DFT results

Within PBEsol, hexagonal PbFe [P6/mmm, hexagonal] is found to have a volume of 19.1 Å³/atom.

rhombohedral GeSb3 [R-3m, rhombohedral] was studied in r2SCAN+SOC, where its volume equals 29.0 Å³/atom.

Within r2SCAN, Al3GaNPAs2 [Cm] is found to have a volume of 18.5 Å³/atom.

Within r2SCAN, K2NH5 [Cm] is found to have a volume of 15.6 Å³/atom.

Within r2SCAN, hexagonal Pt3Cr [P6_3/mmc, hexagonal] is found to have a volume of 14.8 Å³/atom. In the lab, Pt3Cr (Pm-3m) shows a volume of 14.52 Å³/atom (diffraction).

orthorhombic Zn2MoZr3 [Cmmm, orthorhombic] was studied in HSE06, where its volume equals 18.6 Å³/atom.

monoclinic ordered Cd0.8Hg0.2S0.8Se0.2 [Cm, monoclinic] was studied in Stillinger-Weber (force field), where its volume equals 25.5 Å³/atom.

tetragonal Rh6HfSc [P4/mmm, tetragonal] was studied in r2SCAN, where its volume equals 14.9 Å³/atom.

Within HSE06, monoclinic NiHfSiGe [Pm, monoclinic] is found to have a volume of 14.9 Å³/atom.

L21 GaNi2V was studied in PBEsol, where its volume equals 11.8 Å³/atom. When it is measured, the volume is 12.23 Å³/atom (diffraction).

tetragonal AlZnCa4 [P4/mmm, tetragonal] was studied in MACE-MPA-0 (machine-learned potential), where its volume equals 30.6 Å³/atom.

Within r2SCAN, trigonal VTi3C2Sb2 [P3m1, trigonal] is found to have a volume of 14.5 Å³/atom.